Compound & Symmetry & Case & Theory & Remark & Result & experiment \\
\hline
chalcopyrite zinc tin diarsenide & - & - & DFT-r2SCAN & - & elastic tensor component C33 95.5 GPa; elastic tensor component C44 46.8 GPa; elastic tensor component C66 46.7 GPa & - \\
barium ferrite (BaFe12O19) & P63/mmc, #194 & - & r2SCAN+D4 & without LO-TO splitting & highest-frequency Γ mode without LO–TO splitting 692 cm^-1 & BaFe12O19 (M-type hexaferrite (magnetoplumbite), P63/mmc): highest zone-centre phonon = 720 cm⁻¹ (film, Raman scattering) \\
zinc-blende BP & F-43m & - & RPBE & - & computed minimum direct band gap 3.37 eV & BP (F-43m): smallest direct gap = 4.25 eV (film, photo- and electroreflectance) \\
EuCdGeS4 & Ama2, #40 & - & DFT-r2SCAN & - & volume 24.0 Å3/atom & - \\
Lu2O3 & Ia-3 & - & AM05 & - & lattice constant a 10.361 Å & a = 10.39 Å (D5_3 (bixbyite type), diffraction) \\
half-Heusler hafnium nickel stannide & F-43m, #216 & - & B3LYP & - & computed minimum direct band gap 1.90 eV & - \\
B1 strontia & - & - & BEEF-vdW & - & elastic tensor component C33 156 GPa; elastic tensor component C44 54.1 GPa; elastic tensor component C66 54.1 GPa & C44 = 56 GPa (single crystal, single-crystal ultrasonics) \\
triclinic copper(II) tungstate & - & - & HSE06+D3 & - & computed minimum direct band gap 3.59 eV & - \\
beta1-trinickel silicide & - & - & rVV10 & - & shear modulus (isotropic average) 101 GPa; Young's modulus (isotropic average) 262 GPa; isotropic Poisson's ratio 0.293; elastic tensor component C11 305 GPa; elastic tensor component C12 164 GPa; elastic tensor component C13 164 GPa & Young's modulus = 139.3 GPa \\
villiaumite (sodium fluoride) & - & r2SCAN-D4 optimized structure & DFT-r2SCAN & - & high-frequency relative permittivity 1.82 & electronic permittivity = 1.74 \\
hcp Cd & P63/mmc & - & OFR2 & - & volume 21.3 Å3/atom & volume = 21.59 Å³/atom (diffraction) \\
orthorhombic perovskite thulium orthoferrite & - & - & PBE+D3 & - & ε(0) 50.8 & - \\
CeNiC2 & Amm2, #38 & - & r2SCAN0 & - & Ce spin moment 0.98 Bohr magnetons & ordered moment = 0.25 μB (orthorhombic CeNiC2 type, for Ce, neutron diffraction) \\
scandium(III) chloride (ScCl3) & R-3, #148 & - & r2SCAN0 & - & formation energy -2.52 eV per atom & formation enthalpy = -925.1 kJ/mol, or -2.397 eV/atom (298 K) \\
dimorphite (tetraarsenic trisulfide) & Pnma, #62 & - & HSE06+D3 & - & elastic tensor component C33 20.5 GPa; elastic tensor component C44 11.3 GPa; elastic tensor component C66 9.6 GPa & - \\
blue vitriol (CuSO4·5H2O) & - & - & rev-vdW-DF2 & - & net spin moment 0.05 μB per atom & - \\